Computed values

Task: estimate the DFT (PBE) result for Co3Re (Imm2, No. 44).
Answer: E_form 0.07 eV atom⁻¹

Q: What does DFT (PBE) give for LiAgBi2I8 (C2/m, No. 12)?
A: The atomic volume is 41.7 Å³ per atom.

Task: estimate the DFT-LDA result for a 2D slab of W2MoS6 (Cm, No. 8) (2-layer) (remark: doubtful).
Answer: ionization potential (IP) 5.51 eV

Task: estimate the HSE06@PBE result for LaBi3Al4O12 (Im-3m, No. 229).
Answer: calculated VBM–CBM gap 3.94 eV

Q: What does PBE+D3(BJ) give for a neutral S-site vacancy (V_S) (site 2 of 4) in ordered Ta0.75Nb0.25S2 (Cm, No. 8) (24-atom supercell, elemental reference states)?
A: The ΔEf is 2.93 eV.

Task: estimate the MACE-MPA-0 (machine-learned potential) result for a neutral Mg vacancy in KMgH3 (Pm-3m) (40-atom cell, from the pure elements).
Answer: ΔEf 3.25 eV

Q: What does LAK give for a (11-20)-oriented ordered PbS0.5Se0.5 surface (R-3m, No. 166) (6.5 Å thick layer) (remark: doubtful: it includes the strain energy of another functional's geometry)?
A: The surface energy γ is 0.60 J/m².

Q: What does DFT (PBEsol) give for a (11-20)-oriented ordered Ta0.5Nb0.5C surface (P-6m2, No. 187) (4.5 Å thick layer)?
A: The mean nearest-neighbour (NN) spacing is 2.096 Å, the film thickness measured between the outermost atomic centers is 2.803 Å and the smallest interatomic separation is 2.044 Å.

Q: What does DFT (PBEsol) give for SnSi3Ge3C (Cm)?
A: The density of states within about 0.4 eV of the Fermi energy is 0.193 states/eV per atom.

Q: What does DFT (PBE) give for S substituting for As in ZnSiAsBi (R3m) (1 in 7)?
A: The density of states within about 0.4 eV of the Fermi energy is 0.132 states/eV per atom.

Task: estimate the HSE06@PBE result for HInO2 (Pmn2_1, No. 31).
Answer: calculated min. direct gap 3.578 eV
As measured, it has an optical gap of 3.7 eV (at an unstated temperature, by diffuse reflectance, on a powder).

Task: estimate the PBE0 result for a neutral O-site vacancy (V_O) (next to 1 Mg and 3 Sc) in MgScGaO4 (R3m, No. 160) (calculated in a cell of 28 atoms).
Answer: calculated largest gap near EF 3.036 eV and calculated HOMO-LUMO gap 1.916 eV

Q: What does MACE-MPA-0 (machine-learned potential) give for WP2 (C2/m)?
A: The E_form is -0.39 eV atom⁻¹.

Task: estimate the DFT-LDA result for a 2D slab of antimony triselenide (Pnma, No. 62) (2-layer).
Answer: E_vac − E_CBM 4.35 eV
When Sb2Se3 (Pnma) is measured, the electron affinity is 4.15 eV.

Q: What does DFT (PBEsol) give for a (110)-oriented zincblende Si0.5Ge0.5 surface (5.9 Å thick hydrogen-passivated film)?
A: The nucleus-to-nucleus film thickness excluding hydrogen atoms is 3.864 Å and the minimum interatomic distance excluding H atoms is 2.383 Å.

Q: What does DFT-LDA give for a Se atom occupying a S lattice site (Se_S) in rocksalt strontium sulphide (Fm-3m, No. 225) (1 out of 27)?
A: The calculated largest gap near EF is 2.393 eV and the calculated HOMO-LUMO gap is 2.393 eV.
Experiment gives undoped SrS (face-centred cubic, Fm-3m) a band gap of 4.3 eV.

Task: estimate the PW91 result for a neutral P vacancy (site 4 of 6) in β-RuP4 (P-1) (30-atom cell).
Answer: calculated HOMO-LUMO gap 0.000 eV

Q: What does DFT (PBEsol) give for the (110) surface of zinc-blende GaP (F-43m) (3.9 Å film)?
A: The ionization potential (IP) is 5.63 eV.
Experimentally, the (110) surface of GaP (F-43m) has an ionisation energy of 5.95 eV ((110) face).

Task: estimate the DFT (PBE) result for the (010) surface of TiNbSi4 (Amm2) (3.6 Å film).
Answer: mean nearest-neighbour (NN) spacing 2.467 Å, film thickness measured between the outermost atomic centers 3.333 Å and smallest interatomic separation 2.363 Å

Task: estimate the DFT (PBEsol) result for a neutral Ge antisite on the Se site (Ge_Se) in a sheet of ordered GeS0.5Se0.25Te0.25 (32-atom supercell, elemental reference states).
Answer: ΔEf 1.91 eV

Q: What does DFT (PBEsol) give for Ti2HfCN2 (P-3m1, No. 164)?
A: The lattice parameter a is 3.088 Å and the lattice constant c is 7.462 Å.

Task: estimate the r2SCAN meta-GGA result for a (110)-oriented MnNiAl2 surface (P4/mmm, No. 123) (7.9 Å thick layer).
Answer: calculated VBM–CBM gap 0.00 eV

Task: estimate the rev-vdW-DF2 result for a 2D slab of CoNiBr4 (C2/m, No. 12) (2-layer).
Answer: highest spin moment of any atom 2.366 Bohr magnetons

Q: What does DFT (PBEsol) give for the (110) surface of rock-salt TiN (Fm-3m) (9.0 Å film)?
A: The electron work function is 3.15 eV.
In the lab, TiN (Fm-3m) shows a work function of 4.7 eV.